{"formula": "Sb2Al3P5", "sg": "#119", "case": "P = 3 GPa", "xc": "LDA", "volume per atom [Å^3/atom]": 21.8}
{"formula": "RuAl2", "sg": "#123", "xc": "r2SCAN-L", "volume per atom [Å^3/atom]": 16.7}
{"formula": "FeSi2", "sg": "#123", "case": "under uniaxial strain of -2% in the [001] direction", "xc": "HSE06", "volume per atom [Å^3/atom]": 11.9, "observed": "unstrained FeSi2 (P4/mmm): volume = 12.88 Å³/atom (diffraction)"}
{"formula": "K2TlPBr6", "sg": "#148", "xc": "optPBE-vdW", "volume per atom [Å^3/atom]": 36.4}
{"formula": "3R-MoSe2", "case": "under uniaxial strain of -3% in the [11-20] direction", "xc": "GFN1-xTB (tight binding)", "remark": "doubtful: it relaxed to a cell whose proportions differ from the given one's by over 8%", "volume per atom [Å^3/atom]": 19.8}
{"formula": "TlCu2InCl6", "sg": "#148", "case": "P = 4 GPa", "xc": "HSE06", "volume per atom [Å^3/atom]": 24.1}
{"formula": "HfTiMnPd", "sg": "#99", "xc": "r2SCAN", "volume per atom [Å^3/atom]": 15.5}
{"formula": "Cu3AuSn4Sb4", "sg": "#215", "xc": "SevenNet-0 (machine-learned potential)", "volume per atom [Å^3/atom]": 24.3}